Zr₄Cu intermetallic [#139] | MACE-MPA-0 (machine-learned potential) | lowest zone-center optical phonon frequency (negative if imaginary) 76.73 1/cm
InAl3P2Sb2 [C2] | GGA-PBEsol (remark: doubtful) | average high-frequency dielectric constant 11.28 | long-wavelength index of refraction (isotropic average) 3.359
K2HSeI [P21/m] | LDA (remark: doubtful: it includes the strain energy of another functional's geometry) | E_f -1.13 eV per atom
IrAu2 [I4/mmm] | MS2 | volume per atom 16.0 A^3/atom
Ag₂Zn intermetallic [#139], +2.4% biaxial strain in the (100) plane | HSE (remark: without LO-TO splitting) | highest Γ-point phonon frequency 155 1/cm
Ti₂MoAl₂ intermetallic [#12] | PET-MAD-S 1.6 (machine-learned potential) | GH 72.63 GPa | isotropic Young's modulus in the Voigt–Reuss–Hill (VRH) scheme 183.2 GPa | Poisson's ratio from the Hill-averaged bulk and shear moduli 0.262 | polycrystalline P-wave velocity 6.611 km/s | transverse wave speed cT in a polycrystalline solid 3.756 km/s | Debye temperature from elastic constants 494.9 K
ordered ZnS₀.₅Se₀.₅ [#156], +2.25% uniaxial strain along [0001], other dimensions held | LDA | strain-induced change in total energy 4.164 meV per atom | stress along the uniaxial loading direction (positive for tension) 3.303 GPa
ScZrMo4 [F-43m] | GGA-PBEsol | volume per atom 17.7 A^3/atom
Cu₂Au intermetallic [#63] | GGA-PBEsol | room-temperature resistivity 3.2 micro-ohm cm
discandium carbide [#58] | GGA-PBEsol (remark: doubtful) | electron-phonon coupling constant λ 0.531 | electronic MFP λe (T = 300 K) 1.937 nm
indium(III) phosphide, +3.6% shear strain between [110] and [001] | WC | theoretical band-gap energy 0.41 eV [observed: unstrained InP (zincblende, F-43m): band gap = 1.34 eV (300 K, direct)]
RbPS₂ [#9] | GGA-PBEsol | E_f -0.67 eV per atom
ordered Mg₀.₅Cd₀.₅S [#123] | HSE | theoretical smallest valence-to-conduction band gap at the same k-point 2.503 eV
SrMgTaPt₂ intermetallic [#119] | HSE | lowest zone-center optical phonon frequency (negative if imaginary) 98.82 1/cm
AlB2-type hafnium diboride [#191], -3% uniaxial strain along [11-20] | r²SCAN (remark: without LO-TO splitting) | highest Γ-point phonon frequency 904 1/cm
tantalum niobium nitride (Ta₂NbN₃) [#8] | PBEsol+DMFT | theoretical band-gap energy 0.00 eV
rock-salt indium(III) nitride [#225], -1% uniaxial strain along [111] | GGA-PBEsol | volume per atom 12.5 A^3/atom [observed: unstrained InN (P63mc): volume = 15.39 Å³/atom (diffraction)]
CsLiZrF6 [P312] | r²SCAN+D3(BJ)-ATM | E_f -3.67 eV per atom
Zr2Ni4ZnAl [P-3m1] | AM05 | density of states within about 0.2 eV of the Fermi energy 0.704 states/eV per atom
CaSbO₂Cl [#11], -2% biaxial strain in the (001) plane | GGA-PBEsol (remark: without LO-TO splitting) | highest Γ-point phonon frequency 628 1/cm
silver sulfide (Ag₄S₃) [#141] | r²SCAN | mass per unit volume 5.160 g/cm^3 | mean nearest-neighbour (NN) spacing 2.389 Å | a-axis length 7.267 Å | c lattice constant 12.86 Å | average S-site bond length (4 nearest neighbors) 2.427 Å
CsZnSbBrCl₅ [#1] | GGA-PBEsol | Debye temperature from elastic constants 127.5 K
PTaO₄ [#8] | HSE | mass per unit volume 5.670 g/cm^3 | mean nearest-neighbour (NN) spacing 1.748 Å | a-axis length 10.47 Å | unit-cell parameter b 3.878 Å | c lattice constant 4.006 Å | β (conventional cell) 96.48 °
La₂CCl [#166] | LAK | theoretical band-gap energy 0.00 eV
ordered LiTlS₀.₅Te₁.₅ [#5] | HSE | theoretical smallest valence-to-conduction band gap at the same k-point 1.346 eV
LiTaIrGa intermetallic [#216] | GGA-PBEsol | C44 138.9 GPa | Poisson's ratio from the Hill-averaged bulk and shear moduli 0.295 | polycrystalline P-wave velocity 4.911 km/s | transverse wave speed cT in a polycrystalline solid 2.648 km/s | Debye temperature from elastic constants 363.9 K
ordered In₀.₅Al₀.₅Se [#9] | PET-OMAD-S (machine-learned potential) | GH 14.50 GPa | isotropic Young's modulus in the Voigt–Reuss–Hill (VRH) scheme 36.25 GPa | Poisson's ratio from the Hill-averaged bulk and shear moduli 0.250 | polycrystalline P-wave velocity 2.996 km/s | transverse wave speed cT in a polycrystalline solid 1.730 km/s | Debye temperature from elastic constants 193.8 K
MgAuZn₂ intermetallic [#139] | GGA-PBEsol | Debye temperature from elastic constants 259.4 K
kesterite-type Cu₂ZnGeTe₄, +1% uniaxial strain along [100] | r²SCAN | strain-induced change in total energy 0.413 meV per atom | stress along the uniaxial loading direction (positive for tension) 0.486 GPa
calcium vanadium oxide (Ca₂VO₃) [#71] | GGA-PBEsol | magnetization M 0.00 μB/atom
lanthanum cobalt indium boride (LaCo₂In₂B) [#123] | r²SCAN | density of states within about 0.2 eV of the Fermi energy 0.379 states/eV per atom | spin polarization near EF 33.01 % | highest spin moment of any atom 1.092 Bohr magnetons
zirconium nickel silicide (ZrNiSi₂) [#51], on the lattice of ZrTiSi2 | r²SCAN | mean nearest-neighbour (NN) spacing 2.451 Å | average Ni-site bond length (7 nearest neighbors) 2.548 Å